Computed values

According to GGA-PBE, hexagonal ReUB3 (space group P63/mmc, no. 194) has a magnetic moment of 0.00 μB per atom.
At the r²SCAN level, monoclinic Rh6Cr2MoW (space group P21/m, no. 11) shows a magnetic moment of 0.00 μB per atom.
According to GGA-PBEsol, KVMoO6 (space group Cm) has a Debye mean of the sound speeds of 2.52 km/s, a highest sound speed in any direction of 7.00 km/s, a lowest sound speed in any direction of 1.66 km/s, an acoustic impedance of a polycrystal of 16.6 MRayl and a least lattice thermal conductivity at 300 K by Cahill's model of 0.83 W/(m K).
At the r2SCAN+D4 level, rhombohedral PO2 (space group R3, no. 146) shows a calculated band gap of 5.02 eV.
At the r²SCAN level, rhombohedral MnLiH3 (space group R3c, no. 161) shows a volume of 8.8 Å³ per atom.
According to r2SCAN+D4, monoclinic SiSBr2 (space group P21/c, no. 14) has a calculated band gap of 4.31 eV.
According to r2SCAN+U, trigonal RuNiAsO6 (space group P312, no. 149) has a largest atomic moment of 1.72 μB, a magnetisation of 0.00 T and a lead of parallel spins over the best other order of -58 meV per magnetic atom.
According to r2SCAN+U, orthorhombic FeNa2Cl4 (space group Pbam, no. 55) has a magnetic moment of 0.00 μB per atom.
According to r2SCAN+rVV10, CaH2B2O5 (space group Pmn21) has a shear modulus of 62 GPa and a Young's modulus of 142 GPa.
At the r²SCAN level, monoclinic sodium orthovanadate (space group P21/m, no. 11) shows a formation energy of -2.31 eV per atom. Experimentally, Na3VO4 (phase not stated) has a formation enthalpy of -420.2 kcal/mol (298 K).
At the r2SCAN+U level, triclinic Cr2B2O5 (space group P-1, no. 2) shows a magnetic moment of 0.00 μB per atom.
At the GGA-PBE level, hexagonal FeU2P2 (space group P63/mmc, no. 194) shows a formation energy of -0.85 eV per atom.
According to GGA-PBE, ferroelectric SnPS3 has a density of 3.22 g/cm³, an energy above competing phases of -49 meV/atom and a cohesive energy of 3.53 eV/atom. Experimentally, it has a density of 3.56 g/cm³.
According to r²SCAN, hexagonal Laves phase Os2La has a volume of 19.2 Å³ per atom. Experiment gives Os2La (Fd-3m) a volume of 19.29 Å³/atom (diffraction).
According to r2SCAN+U, FeVMoO7 (space group R3) has a density of 3.00 g/cm³ and an energy above competing phases of 7 meV/atom.
At the r²SCAN level, orthorhombic BeNiHfB3 (space group Amm2, no. 38) shows a density of 8.46 g/cm³, an energy above competing phases of 264 meV/atom, a cohesive energy of 5.99 eV/atom and a states at Fermi level of 0.32 per eV per atom.
According to r²SCAN, triclinic LiCs2P7 (space group P1, no. 1) has a formation energy of -0.47 eV per atom.
At the r2SCAN+rVV10 level, monoclinic TaPbO4 (space group Cc, no. 9) shows a calculated least direct gap of 1.34 eV.
According to HSE06, rhombohedral TiNa2TeO6 (space group R3, no. 146) has a calculated least direct gap of 4.59 eV, a density of 4.24 g/cm³ and an energy above competing phases of -35 meV/atom.
At the r2SCAN+U level, tetragonal FeCuCs2F6 (space group I4/mmm, no. 139) shows a magnetic moment of 0.00 μB per atom.
According to HSE06, rhombohedral calcium carbonate (space group R3m, no. 160) has a calculated band gap of 6.15 eV.
According to r²SCAN, tetragonal Mn2ZnTe4 (space group I-4, no. 82) has a formation energy of -0.35 eV per atom.
At the r²SCAN level, cubic tricopper silicide (space group Pm-3m, no. 221) shows a formation energy of -0.04 eV per atom. In experiments on Cu3Si (phase not stated), the formation enthalpy is -13.6 kJ/mol, or -0.0352 eV/atom.
According to r2SCAN+rVV10, monoclinic LuNaCl4 (space group P2/c, no. 13) has a magnetic moment of 0.00 μB per atom.